Formula; Space group; System; measured; Theory; Remark; Result
Ba2SiAl; R3m, no. 160; -; -; HISS; doubtful: the cell's symmetry or starting geometry may have kept it from a lower structure; "electronic DOS in a window of about ±0.2 eV centered on the Fermi energy 0.871 states/eV per atom; avg. Fermi velocity v_F 3.880 10⁵ m/s"
In2BC2; I4/mmm, no. 139; -; -; GGA-PBEsol; -; "electronic DOS in a window of about ±0.2 eV centered on the Fermi energy 0.135 states/eV per atom; Voigt–Reuss–Hill shear modulus 53.92 GPa; aggregate Young's modulus Y (VRH) 139.5 GPa; elastic stiffness coefficient c11 200.5 GPa; elastic stiffness coefficient c12 67.70 GPa; elastic stiffness coefficient c13 34.56 GPa"
Zr2Ru; P-3m1, no. 164; -; -; HSE12; -; electronic DOS in a window of about ±0.2 eV centered on the Fermi energy 0.896 states/eV per atom
NiRuAl2; I-4m2, no. 119; -; -; rVV10; -; "electronic DOS in a window of about ±0.2 eV centered on the Fermi energy 1.044 states/eV per atom; avg. Fermi velocity v_F 2.210 10⁵ m/s"
Nb5Fe; Cmmm, no. 65; constrained to the V5Fe lattice; -; SCAN; -; electronic DOS in a window of about ±0.2 eV centered on the Fermi energy 0.532 states/eV per atom
La3RuZn2; P4/mmm, no. 123; -; -; BEEF-vdW; -; electronic DOS in a window of about ±0.2 eV centered on the Fermi energy 1.142 states/eV per atom
TiV2Cu; F-43m, no. 216; -; -; MS1; -; "electronic DOS in a window of about ±0.2 eV centered on the Fermi energy 1.057 states/eV per atom; avg. Fermi velocity v_F 2.402 10⁵ m/s"
RhPdZnGe; P4mm, no. 99; -; -; GGA-PBEsol; -; "electronic DOS in a window of about ±0.2 eV centered on the Fermi energy 0.509 states/eV per atom; avg. Fermi velocity v_F 3.871 10⁵ m/s; elastic stiffness coefficient c11 181.8 GPa; elastic stiffness coefficient c12 197.3 GPa; elastic stiffness coefficient c13 152.9 GPa; elastic stiffness coefficient c33 232.1 GPa"
Co2Fe3; C2/m; -; -; r²SCAN+SOC; -; "electronic DOS in a window of about ±0.2 eV centered on the Fermi energy 0.454 states/eV per atom; maximum atom-resolved spin moment 2.797 μB; maximum absolute local orbital moment 0.070 μB"
LaIrRh; Imma; -; -; HSE; -; electronic DOS in a window of about ±0.2 eV centered on the Fermi energy 0.316 states/eV per atom
cobalt zirconium hexafluoride; R-3, no. 148; -; -; LDA; -; "electronic DOS in a window of about ±0.2 eV centered on the Fermi energy 0.923 states/eV per atom; spin polarization near E_F -100 %; maximum atom-resolved spin moment 2.757 μB"
TiAg2In; P2/m, no. 10; -; -; r²SCAN; -; "electronic DOS in a window of about ±0.2 eV centered on the Fermi energy 0.640 states/eV per atom; avg. Fermi velocity v_F 3.527 10⁵ m/s; Drude plasma energy ħω_p averaged over directions 4.103 eV; ρ × λ (directional average) 13.88 10⁻¹⁶ Ω m²"
MgNi2Ga; P4/mmm, no. 123; constrained to the MgPt2Ga lattice; -; r²SCAN; -; "electronic DOS in a window of about ±0.2 eV centered on the Fermi energy 0.535 states/eV per atom; avg. Fermi velocity v_F 4.824 10⁵ m/s; maximum atom-resolved spin moment 0.000 μB"
PdPtSi; F-43m; -; -; revTPSS; -; "electronic DOS in a window of about ±0.2 eV centered on the Fermi energy 0.456 states/eV per atom; avg. Fermi velocity v_F 6.314 10⁵ m/s"
W3Mo; Cmmm, no. 65; -; -; r²SCAN-L; -; "electronic DOS in a window of about ±0.2 eV centered on the Fermi energy 0.476 states/eV per atom; avg. Fermi velocity v_F 7.320 10⁵ m/s"
ScZn5; F-43m, no. 216; constrained to the ScCu5 lattice; -; WC; -; electronic DOS in a window of about ±0.2 eV centered on the Fermi energy 0.368 states/eV per atom
VMoSi2C4; P3m1, no. 156; constrained to the WMoSi2C4 lattice; -; r²SCAN-L; -; electronic DOS in a window of about ±0.2 eV centered on the Fermi energy 0.398 states/eV per atom
YCo4Ga; F-43m, no. 216; [001] axis strained uniaxially by -3%; unstrained YCo4Ga (alloy, P6/mmm): ordered moment 0.9 μB (for Co, 293 K, neutron powder diffraction); LDA+SOC; -; "electronic DOS in a window of about ±0.2 eV centered on the Fermi energy 1.521 states/eV per atom; maximum atom-resolved spin moment 1.050 μB; maximum absolute local orbital moment 0.088 μB"
RuIrGa2; P4/mmm, no. 123; -; -; LDA; doubtful: the average over energy may be far from the value at the Fermi level itself, and can even change the other way; electronic DOS in a window of about ±0.2 eV centered on the Fermi energy 0.496 states/eV per atom
Pd2Tl3; P-3m1, no. 164; -2.4% isotropic strain within the (10-10) plane; -; HSE; -; "electronic DOS in a window of about ±0.2 eV centered on the Fermi energy 0.236 states/eV per atom; strain energy per atom 7.920 meV per atom; avg. in-plane stress (+ = tension) -2.496 GPa"
Ni5Al2; R-3m, no. 166; -; -; LDA; -; electronic DOS in a window of about ±0.2 eV centered on the Fermi energy 0.596 states/eV per atom
TaIrNi; P6_3/mmc, no. 194; -; -; LDA; -; electronic DOS in a window of about ±0.2 eV centered on the Fermi energy 0.263 states/eV per atom
Hf2ZrAlC4; Pmmm; -; -; vdW-DF2; -; electronic DOS in a window of about ±0.2 eV centered on the Fermi energy 0.426 states/eV per atom
ReRh2; Immm; -; -; WC; -; "electronic DOS in a window of about ±0.2 eV centered on the Fermi energy 0.911 states/eV per atom; avg. Fermi velocity v_F 4.454 10⁵ m/s"
WHfS4; P-6m2; on the lattice of WMoS4; -; TASK; -; electronic DOS in a window of about ±0.2 eV centered on the Fermi energy 0.117 states/eV per atom
Zr4ZnSn; I422; -; -; HSE; -; electronic DOS in a window of about ±0.2 eV centered on the Fermi energy 0.826 states/eV per atom
Ti5Cu; Cmmm, no. 65; -; -; r²SCAN; -; "electronic DOS in a window of about ±0.2 eV centered on the Fermi energy 1.412 states/eV per atom; Drude plasma energy ħω_p averaged over directions 3.066 eV; ρ × λ (directional average) 12.01 10⁻¹⁶ Ω m²"
TiPt2In; Fm-3m, no. 225; constrained to the TiNi2In lattice; -; r²SCAN; -; "electronic DOS in a window of about ±0.2 eV centered on the Fermi energy 0.661 states/eV per atom; avg. Fermi velocity v_F 4.377 10⁵ m/s"
Sr2MnO3; Immm, no. 71; [010] axis strained uniaxially by -1%; -; LDA; -; "electronic DOS in a window of about ±0.2 eV centered on the Fermi energy 0.200 states/eV per atom; spin polarization near E_F -24.88 %; maximum atom-resolved spin moment 3.022 μB"
CaLaRu2Sn2; P4mm, no. 99; +4.5% isotropic strain within the (001) plane; -; HSE12s; -; "electronic DOS in a window of about ±0.2 eV centered on the Fermi energy 0.433 states/eV per atom; strain energy per atom 56.00 meV per atom; avg. in-plane stress (+ = tension) 7.747 GPa"
CoAlSb; F-43m, no. 216; -; -; LDA; -; "electronic DOS in a window of about ±0.2 eV centered on the Fermi energy 0.449 states/eV per atom; avg. Fermi velocity v_F 6.422 10⁵ m/s"
InB4N2As3; R3m, no. 160; -; -; vdW-DF-cx; -; electronic DOS in a window of about ±0.2 eV centered on the Fermi energy 0.135 states/eV per atom